First-principles data

In the lab, SrTiO3 (Pm-3m) shows a volume of 11.91 Å³/atom (diffraction).
Task: estimate the DFT-PBEsol result for orthorhombic SrTiO₃ [Amm2].
Answer: atomic volume 12 A^3/atom

Task: estimate the RPBE result for hexagonal Cu₃V₂Sb₄ [P6₃/mmc] (ε_[11̄00] = -0.75%, uniaxial).
Answer: atomic volume 20 A^3/atom